HSE06@PBE run on CdHgZnTe3 [Cm, no. 8], (010) facet, t_film = 4.6 Å finished: computed band gap = 2.44 eV
DFT (PBE) run on SiGe [Iba2], Sn substituting for Ge, 1 in 16 finished: near-Fermi-level density of states (DOS, window half-width ≈ 0.4 eV) = 0.159 states/eV per atom
r2SCAN meta-GGA run on Sn5ZnO6 [Pm], sheet, 1 layer finished: computed direct gap E_g,dir = 2.969 eV
HSE06 hybrid DFT run on ordered Hg0.25Zn0.75S [P-4m2, no. 115], mercury-site copper, ε_biaxial = +1.2%, strain plane (001) in the ordered-cell basis, doping level 1/4 (remark: doubtful) finished: cell spin magnetic moment = 1 Bohr magnetons
rev-vdW-DF2 run on BN (boron nitride) [P-6m2, no. 187] finished: cell volume per atom = 8.8 A^3/atom [expt.: BN (F-43m): volume = 5.91 Å³/atom (diffraction)]
optB86b-vdW run on HfZr3O8 [Pmm2], Ta substituting for Zr (site 2 of 2), 1 in 6 (remark: doubtful: the moment doesn't fit the electron count, so bands are partly filled on this k-mesh) finished: computed largest energy gap near the Fermi level = 3.865 eV, computed ε(lowest unoccupied) − ε(highest occupied) = 0.000 eV
DFT (PBE) run on Bi2Te3-type indium(III) telluride, (11-20) facet, t_film = 6.4 Å finished: computed band gap = 0.00 eV [expt.: bulk In2Te3 (α, F-43m): band gap = 1.1 eV (298 K)]
DFT-LDA run on 2H-PbI2 [P-3m1], sheet, 1 layer finished: EA = 4.14 eV
DFT (PBEsol) run on ordered Sc0.8In0.2N [C2/m, no. 12], nitrogen-site oxygen (next to 6 Sc), 1-in-15 replacement finished: computed largest energy gap near the Fermi level = 0.849 eV, computed ε(lowest unoccupied) − ε(highest occupied) = 0.000 eV
optB88-vdW run on Ga3AlAs2P2 [Cm], (010) surface, 9.8 Å film finished: EA = 4.43 eV
r2SCAN meta-GGA run on ordered Ta0.5Nb0.5Al3 [C2/m, no. 12], (010) facet, t_film = 7.7 Å finished: workfunction = 4.39 eV
rev-vdW-DF2 run on Cr [Im-3m] finished: computed band gap = 0.00 eV [expt.: band gap = 0 eV (bcc, a metal, no gap)]
BLYP run on rock-salt scandium bismuthide, (001) facet, t_film = 11.9 Å finished: γ_surf = 0.32 J m⁻²
DFT (PBE) run on InGaAlP3 [Cm, no. 8] finished: unit-cell edge length a = 13.25 Å, unit-cell parameter b = 3.991 Å, lattice constant c = 5.658 Å, volumetric mass density = 3.737 g/cm³, average nearest-neighbor distance = 2.409 Å, conventional unit cell angle β = 115.3 °
DFT (PBEsol) run on LiTiO2 [I41/amd], (001) surface, 8.4 Å film finished: workfunction = 2.42 eV
DFT (PBE) run on ordered Ta0.5Nb0.5Ru [P4/mmm, no. 123] finished: cell volume per atom = 16.1 A^3/atom